Computed values

compound  space group  case  theory  remark  result  measured
InAlTe2  Cm  -1.5% [100] uniaxial strain  SevenNet-l3i5 (machine-learned potential)  -  energy relative to the unstrained cell 0.773 meV/atom; uniaxial stress, positive in tension -0.496 GPa  -
Hf3RhCo4Ir4  P2/m  lattice parameters set to Ti3RhCo4Ir4 values  PBEsol+DMFT  -  theoretical band gap 0.00 eV  -
Pd2Cu2Sn  C2/m  -  PET-OMat-S (machine-learned potential)  -  shear modulus (Hill average) 30.43 GPa; Young's modulus (Hill average) 84.92 GPa; Poisson's ratio (Hill average) 0.395; longitudinal speed of sound in a polycrystal 4.183 km/s; transverse speed of sound in a polycrystal 1.740 km/s; elastic Debye temperature 236.8 K  -
Ti2InN MAX phase  -  ε_biax = +1.6% in the (10-10) plane  r²SCAN-L  -  density of states within about 0.2 eV of the Fermi level 0.565 states/eV per atom  -
B-Ta2O5  C2/c  +1.5% uniaxial strain along [100]  WC  -  volume 11.9 Å³/atom  unstrained Ta2O5 (Pmmm): volume = 12.73 Å³/atom (diffraction)
HfPb2  Cmcm  -  r2SCAN  -  volume 25.0 Å³/atom  -
h-ferrosoferric oxide  Cmcm  at p = 10 GPa  PBEsol  not the ground state  density of states within about 0.4 eV of the Fermi level 0.888 states/eV per atom; spin polarisation near the Fermi level -51.00 %; largest spin moment on one atom 3.228 μB  Fe3O4 (Fd-3m) at ambient pressure: ordered moment = 3.7 μB (powder, for Fe, 298 K, B (octahedral) site, room temperature uncertain)
Co3AgAu3  I4mm  -  EAM (force field)  -  bulk modulus 160 GPa  -
Ga5H9  I4mm  -  HSE06+D3(BJ)  -  theoretical band gap 3.15 eV  -
HfZr3Ni2Ge2Si2  Cm  at p = 5 GPa  r2SCAN  -  density of states within about 0.2 eV of the Fermi level 0.535 states/eV per atom  -
SrCaO2  P-3m1  P-3m1 order with 12% unlike pairs  r2SCAN  -  theoretical band gap 3.52 eV  -
PbGe3O8  C2/m  lattice parameters set to SnGe3O8 values  mBJ  -  hole mass (harmonic mean over directions) 1.738 m_e  -
TaNiCu2  Pmmn  -  EAM (force field)  without LO-TO splitting  highest zone-center phonon 275 cm-1  -
Zn4SSe2Te  R3m  -  vdW-DF-C09  -  theoretical smallest direct gap 0.497 eV  -
C16H14IN3S2  P1  at p = 3 GPa  rVV10  -  electron effective mass 2.89 m_e  -
K2TaRuO6  Fm-3m  -  MACE-MPA-0 (machine-learned potential)  not the ground state  shear modulus (Hill average) 85.51 GPa; Young's modulus (Hill average) 218.9 GPa; elastic constant C11 322.9 GPa; elastic constant C12 87.66 GPa; elastic constant C44 68.94 GPa; Poisson's ratio (Hill average) 0.280  -
Mg3BeN2O  P4/mmm  -  r2SCAN  -  elastic constant C33 340.4 GPa; elastic constant C44 48.93 GPa; Poisson's ratio (Hill average) 0.260; longitudinal speed of sound in a polycrystal 9.075 km/s; transverse speed of sound in a polycrystal 5.170 km/s; elastic Debye temperature 788.3 K  -
NbPt3S3Se5  P3m1  +1.5% uniaxial strain along [0001]  GFN1-xTB (tight binding)  doubtful: this method may have relaxed the cell to another structure than the given one  volume 16.7 Å³/atom  -
Sr3PbCu2O6  P-1  P-1 order with 44% unlike pairs  HSE06  doubtful: this method may have relaxed the cell to another structure than the given one  volume 14.8 Å³/atom  -
C6F6  P21/c  -  r²SCAN+D3(BJ)-ATM  -  electron effective mass 0.68 m_e  -
Mn5S6  P-31c  -  OFR2  not the ground state; doubtful  volume 14.5 Å³/atom  -
NiV2S4  C2/m  -  HISS  doubtful: a missing or small moment may come from starting with too little spin, or none  density of states within about 0.4 eV of the Fermi level 0.175 states/eV per atom  -
InBiS2  R-3m  +2.4% biaxial strain in the (0001) plane  optPBE-vdW  -  volume 27.8 Å³/atom  -
Ba2HfGeO6  P4/mmm  -  GW (G0W0 from HSE06)  -  theoretical band gap 5.42 eV  -